Calculated properties

Ni4Pd3 (I4/mmm, #139), lattice parameters set to Ni4Ag3 values / BEEF-vdW / density of electronic states g(E) within roughly 0.2 eV on either side of the Fermi level: 1.454 states/eV per atom / spin polarization near the Fermi level: -73.67 % / largest single-site spin moment (m_max): 0.798 Bohr magnetons
CaMgCo2Si2 (P-3m1, #164) / vdW-DF2 / density of electronic states g(E) within roughly 0.2 eV on either side of the Fermi level: 0.580 states/eV per atom / spin polarization near the Fermi level: -16.80 % / largest single-site spin moment (m_max): 0.324 Bohr magnetons
NiAlGe (F-43m) / DFT (PBEsol) / density of electronic states g(E) within roughly 0.2 eV on either side of the Fermi level: 0.341 states/eV per atom / average electron speed at the Fermi level: 8.923 10⁵ m/s / G_VRH: 58.09 GPa / Young's modulus (Voigt–Reuss–Hill average): 152.1 GPa / elastic tensor component C11: 195.9 GPa / elastic tensor component C12: 101.1 GPa
Ti2AlC MAX phase (P63/mmc), +2% uniaxial strain along [0001], other dimensions held / r2SCAN meta-GGA / density of electronic states g(E) within roughly 0.2 eV on either side of the Fermi level: 0.332 states/eV per atom / energy difference ΔE with respect to the unstrained lattice: 4.934 meV per atom / stress along the uniaxial loading direction (positive for tension): 5.575 GPa
MnTe (P63/mmc) / DFT-LDA (remark: not the ground state; doubtful: it relaxed to a cell whose proportions differ from the given one's by over 8%) / density of electronic states g(E) within roughly 0.2 eV on either side of the Fermi level: 0.953 states/eV per atom / average electron speed at the Fermi level: 3.243 10⁵ m/s / largest single-site spin moment (m_max): 0.000 Bohr magnetons [experiment: ordered moment 4.62 μB (for Mn, at 2 K, by neutron diffraction, on a single crystal)]
NbWSe4 (Cm, #8), lattice parameters set to NbWS4 values / r²SCAN+rVV10 / density of electronic states g(E) within roughly 0.2 eV on either side of the Fermi level: 0.434 states/eV per atom
Heusler Ni2MnSn (Fm-3m) / DFT (PBEsol) / density of electronic states g(E) within roughly 0.2 eV on either side of the Fermi level: 0.643 states/eV per atom / average electron speed at the Fermi level: 4.452 10⁵ m/s / spin polarization near the Fermi level: -27.70 % / largest single-site spin moment (m_max): 3.438 Bohr magnetons
NiAs-type IrSn (P63/mmc) / DFT-LDA / density of electronic states g(E) within roughly 0.2 eV on either side of the Fermi level: 0.400 states/eV per atom / average electron speed at the Fermi level: 7.628 10⁵ m/s
KMnAs (P4/nmm, #129) / DFT-LDA (remark: not the ground state) / density of electronic states g(E) within roughly 0.2 eV on either side of the Fermi level: 0.722 states/eV per atom / spin polarization near the Fermi level: -29.17 % / largest single-site spin moment (m_max): 1.770 Bohr magnetons [experiment: ordered moment 4.03 μB (for Mn, at 14 K, by neutron diffraction)]
CrRhTe (Cmcm, #63), P = 4 GPa / vdW-DF3-opt1 / density of electronic states g(E) within roughly 0.2 eV on either side of the Fermi level: 0.475 states/eV per atom
MgHfPtZn (P42/mmc, #131), (001) plane strained biaxially by +1.2% / r2SCAN meta-GGA / density of electronic states g(E) within roughly 0.2 eV on either side of the Fermi level: 0.432 states/eV per atom / energy difference ΔE with respect to the unstrained lattice: 2.044 meV per atom / mean in-plane stress σ∥ (positive = tensile): 1.326 GPa
PdPtB (P2/m, #10), (001) plane strained biaxially by +1.5% / HSE06 hybrid DFT / density of electronic states g(E) within roughly 0.2 eV on either side of the Fermi level: 0.216 states/eV per atom / energy difference ΔE with respect to the unstrained lattice: 3.220 meV per atom / mean in-plane stress σ∥ (positive = tensile): 2.579 GPa
MnFePd2 (I4/mmm) / r²SCAN-L (remark: not the ground state) / density of electronic states g(E) within roughly 0.2 eV on either side of the Fermi level: 0.762 states/eV per atom / average electron speed at the Fermi level: 3.168 10⁵ m/s / spin polarization near the Fermi level: -68.56 % / largest single-site spin moment (m_max): 4.023 Bohr magnetons
MnFe4Al3 (P4/mmm, #123) / HISS (remark: doubtful: it relaxed to a cell whose proportions differ from the given one's by over 8%) / density of electronic states g(E) within roughly 0.2 eV on either side of the Fermi level: 0.205 states/eV per atom / spin polarization near the Fermi level: -6.30 % / largest single-site spin moment (m_max): 4.166 Bohr magnetons
hafnium metal (Pm-3n, #223) / r2SCAN meta-GGA / density of electronic states g(E) within roughly 0.2 eV on either side of the Fermi level: 2.317 states/eV per atom
Ta2PtAl3 (R-3m, #166) / WC / density of electronic states g(E) within roughly 0.2 eV on either side of the Fermi level: 0.419 states/eV per atom
CoNiAg2 (P-6m2, #187) / DFT-LDA / density of electronic states g(E) within roughly 0.2 eV on either side of the Fermi level: 1.220 states/eV per atom / spin polarization near the Fermi level: -64.10 % / largest single-site spin moment (m_max): 1.743 Bohr magnetons
Ga2B3N3P2 (I-4m2) / r2SCAN meta-GGA / density of electronic states g(E) within roughly 0.2 eV on either side of the Fermi level: 0.228 states/eV per atom
Co2Pd2Pt3 (Imm2, #44) / r2SCAN meta-GGA / density of electronic states g(E) within roughly 0.2 eV on either side of the Fermi level: 0.793 states/eV per atom / spin polarization near the Fermi level: -50.10 % / largest single-site spin moment (m_max): 2.255 Bohr magnetons
Mn6NiBi2 (P-62m, #189) / DFT (PBEsol) / density of electronic states g(E) within roughly 0.2 eV on either side of the Fermi level: 0.603 states/eV per atom / largest single-site spin moment (m_max): 3.283 Bohr magnetons
Pt2In (P63/mmc, #194), (0001) plane strained biaxially by +2% / MS0 / density of electronic states g(E) within roughly 0.2 eV on either side of the Fermi level: 0.393 states/eV per atom / energy difference ΔE with respect to the unstrained lattice: 17.53 meV per atom / mean in-plane stress σ∥ (positive = tensile): 8.130 GPa
Hf2Nb2B3 (C2/m, #12) / DFT (PBEsol) / density of electronic states g(E) within roughly 0.2 eV on either side of the Fermi level: 0.475 states/eV per atom
Ta4Mo3Ir (Pmmm, #47), (001) plane strained biaxially by +0.8% / r2SCAN meta-GGA / density of electronic states g(E) within roughly 0.2 eV on either side of the Fermi level: 0.546 states/eV per atom / energy difference ΔE with respect to the unstrained lattice: 2.507 meV per atom / mean in-plane stress σ∥ (positive = tensile): 2.983 GPa
Ga2AlBP3Sb (P3m1), +1.5% biaxial strain in the (0001) plane / r²SCAN-L / density of electronic states g(E) within roughly 0.2 eV on either side of the Fermi level: 0.094 states/eV per atom